Computed values

Crystal; Space group; System; Functional; Remark; Mean atomic volume [Å³ per atom]; experiment
Zn₄Ca₃As₄; #71; external pressure of 5 GPa; PBEsol; -; 18.6; -
wurtzite GaN; P63mc; +1.5% biaxial strain in the (11-20) plane; MACE-MPA-0+D3(BJ) (machine-learned potential); -; 11.7; unstrained GaN (P63mc): volume 11.52 Å³/atom (diffraction)
ordered Zn₀.₅Cd₀.₅SnO₃; #146; external pressure of 10 GPa; LDA; -; 11.2; -
FePS3; C2/m; -; rVV10; -; 19.6; volume 19.57 Å³/atom (diffraction)
Fe2CoNi2; I4mm; -2.4% uniaxial strain along [001]; PBEsol; -; 10.6; -
ordered In₀.₂₅Ga₀.₇₅N; #8; -; PBEsol; -; 12.3; -
ordered Ta₀.₂₅Nb₀.₇₅S₂; #187; -; GFN1-xTB (tight binding); doubtful: it relaxed to a cell whose proportions differ from the given one's by over 8%; 16.4; -
HfZr3Se8; P-3m1; -0.8% biaxial strain in the (0001) plane; PET-OMat-S+D3(BJ) (machine-learned potential); -; 24.1; -